Calculated properties

With r2SCAN meta-GGA, we obtain for tetragonal Pt₅GaAs (P4/mmm) an average volume per atom of 15.7 Å^3/atom.
With r2SCAN meta-GGA, we obtain for tetragonal PaGeTe (I4/mmm) an average volume per atom of 25.2 Å^3/atom.
Calculations on rhombohedral LiZn₂VMoO₈ (R3) with r2SCAN meta-GGA yield a bulk modulus B of 32 GPa.
Calculations on pyrite platinum diphosphide with r2SCAN meta-GGA yield a formation energy of -0.79 eV atom⁻¹.
Calculations on LuTa3Re3Os (R-3m) with r2SCAN meta-GGA yield a formation energy of -0.34 eV atom⁻¹.
With r2SCAN meta-GGA, we obtain for orthorhombic Ca₂AgSi₃ (Fmmm) an E_hull (compound itself excluded from the hull) of -78 meV per atom and a DOS(EF) of 0.13 per eV per atom.
With r2SCAN meta-GGA, we obtain for tetragonal Hf₆Os₄Au₃ (I4/mmm) a computed energy gap of 0.00 eV.
Calculations on monoclinic KVN₂ (C2/c) with r2SCAN+rVV10 yield a computed energy gap of 1.26 eV.
Calculations on triclinic rubidium metatitanate (Rb₂TiO₃) (P1̄) with r2SCAN meta-GGA yield a D_calc of 3.65 g cm⁻³ and a cohesive energy of the solid of 5.01 eV atom⁻¹.
Calculations on rhombohedral Li₃Ni₂ (011̄8) (R3̄m) with DFT (PBEsol) yield a work function Φ of 2.61 eV.
With r2SCAN meta-GGA, we obtain for orthorhombic LiMgGeO₂(BO₃) (Pbam) a high-frequency dielectric constant ε∞ (r2SCAN) of 3.17.
With r2SCAN meta-GGA, we obtain for LaSc8Mg23 (P4/mmm) an average volume per atom of 23.3 Å^3/atom.
Calculations on VMoO5 (P4/n) with r2SCAN+U+rVV10 yield a maximum local magnetic moment of 0.67 μB, a magnetisation μ0M of 0.00 T and an energy advantage of parallel spin alignment over the best alternative arrangement of -8 meV per magnetic atom. Experiment gives it an ordered moment of 0.41 μB (for V, 2 K, neutron powder diffraction).
With r2SCAN's bands with HSE06's correction to the gap (without spin-orbit coupling), we obtain for rhombohedral Si₂O₃Cl₂ (R3̄) (temperature: 300, carriers: electrons, doping: 19) a computed band gap of the band structure used of 7.22 eV.
Calculations on orthorhombic bismuth sesquioxide (Bi₂O₃) (Cmcm) (no spin) with r2SCAN meta-GGA yield a D_calc of 8.63 g cm⁻³ and a cohesive energy of the solid of 3.87 eV atom⁻¹. In the lab, Bi2O3 (P21/c) shows a cohesive energy of 1735.6 kJ/mol, or 3.5977 eV per atom (298 K, standard enthalpy of atomisation). In the lab, Bi2O3 (bismite, P21/c) shows a density of 9.37 g/cm³.
With DFT (PBEsol), we obtain for orthorhombic ZrFe₂₄Ni₂₃ (Fmmm) a bulk modulus B of 202 GPa.